{"formula": "Tl3I2Br", "sg": "P-6m2", "xc": "DFT (LDA)", "calculated Eg (direct) [eV]": 1.430}
{"formula": "AlBN2", "sg": "R3m", "xc": "HSE06@PBE", "calculated Eg (direct) [eV]": 5.384}
{"formula": "wurtzite AlSb", "sg": "P63mc", "case": "+4.5% shear strain between [1-100] and [0001]", "expt.": "AlSb (F-43m): smallest direct gap 2.22 eV (single crystal, 300 K, p-type, electroreflectance)", "xc": "B3LYP", "calculated Eg (direct) [eV]": 2.132}
{"formula": "BaNb2V2O11 (barium niobium vanadium oxide)", "sg": "R-3m, no. 166", "xc": "rSCAN", "calculated Eg (direct) [eV]": 2.511}
{"formula": "MgZn3Te4 (magnesium zinc telluride)", "sg": "Pmm2, no. 25", "expt.": "MgZn3Te4 (alloy, F-43m): band gap 2.4 eV (UV-vis-NIR transmittance)", "xc": "PBE+D3(BJ)", "calculated Eg (direct) [eV]": 1.524}
{"formula": "S", "sg": "P3221", "case": "+3% uniaxial strain along [1-100], other dimensions held", "xc": "DFT (LDA)", "calculated Eg (direct) [eV]": 1.980}
{"formula": "Sr2HfSnO6 (strontium hafnium tin oxide)", "sg": "P4/mmm, no. 123", "case": "external pressure of 3 GPa", "xc": "DFT (LDA)", "calculated Eg (direct) [eV]": 4.144}
{"formula": "Sr2ZnMoO6", "sg": "Fm-3m", "xc": "DFT (LDA)", "calculated Eg (direct) [eV]": 2.223}
{"formula": "WMoS4 (tungsten molybdenum sulfide)", "case": "two-dimensional crystal", "xc": "DFT-PBEsol", "calculated Eg (direct) [eV]": 1.814}
{"formula": "In2PAs", "sg": "P3m1, no. 156", "case": "ε = -1.5% along [0001], all other strain components zero", "xc": "GW (G₀W₀@PBE)", "calculated Eg (direct) [eV]": 0.721}
{"formula": "NbSeI2", "case": "two-dimensional crystal, biaxially strained in plane by +2.4%", "xc": "DFT-HSE06", "calculated Eg (direct) [eV]": 1.533}
{"formula": "wurtzite GaP", "case": "uniaxially strained by +2.4% along [11-20]", "expt.": "GaP (P63mc): band gap 2.19 eV (nanostructure, film, 10 K, photoluminescence excitation)", "xc": "PBE0@PBE", "calculated Eg (direct) [eV]": 2.430}
{"formula": "Ge13Si3", "sg": "P3m1", "xc": "DFT-HSE06", "calculated Eg (direct) [eV]": 0.751}
{"formula": "SnS2 (tin sulfide)", "sg": "Fd-3m, no. 227", "expt.": "SnS2 (CdI2 type, P-3m1): smallest direct gap 2.88 eV (single crystal, forbidden direct transitions, optical absorption)", "xc": "TPSS", "calculated Eg (direct) [eV]": 1.401}
{"formula": "CsAuSe (cesium gold selenide)", "sg": "Cmcm, no. 63", "xc": "GW (G₀W₀@PBE)", "calculated Eg (direct) [eV]": 3.214}
{"formula": "CdMgSSe", "sg": "Pmm2, no. 25", "case": "-2% isotropic strain within the (001) plane", "xc": "GW (G₀W₀@PBE)", "calculated Eg (direct) [eV]": 2.767}
{"formula": "In5AlN6 (indium aluminum nitride)", "sg": "P-4m2, no. 115", "case": "+2.25% isotropic strain within the (001) plane", "xc": "PBE+D3(BJ)", "remark": "doubtful: the gap is so narrow that the bands may be crossed or inverted", "calculated Eg (direct) [eV]": 0.021}
{"formula": "Ga2In4P3As3", "sg": "Cm, no. 8", "xc": "revTPSS", "calculated Eg (direct) [eV]": 0.158}
{"formula": "α-Zn3P2", "sg": "P42/nmc, no. 137", "case": "uniaxially strained by -3% along [110]", "expt.": "unstrained Zn3P2 (P42/nmc): band gap 1.5 eV (300 K, direct)", "xc": "HSE06@PBE", "calculated Eg (direct) [eV]": 0.897}
{"formula": "Y3TaO7 (yttrium tantalum oxide)", "sg": "Cmmm, no. 65", "xc": "HSE06@PBE", "calculated Eg (direct) [eV]": 5.300}
{"formula": "ScTeCl", "case": "sheet", "xc": "HSEsol", "calculated Eg (direct) [eV]": 3.022}
{"formula": "BaSnF6 (barium tin fluoride)", "sg": "R-3, no. 148", "xc": "DFT-PBE", "calculated Eg (direct) [eV]": 5.686}
{"formula": "MoWSe3Te", "sg": "P3m1, no. 156", "xc": "HSE06@PBE", "calculated Eg (direct) [eV]": 1.599}
{"formula": "Bi2Sb2Se3Te3", "sg": "R3m, no. 160", "case": "uniaxially strained by +1% along [1-100]", "xc": "PBE+D3(BJ)", "calculated Eg (direct) [eV]": 0.205}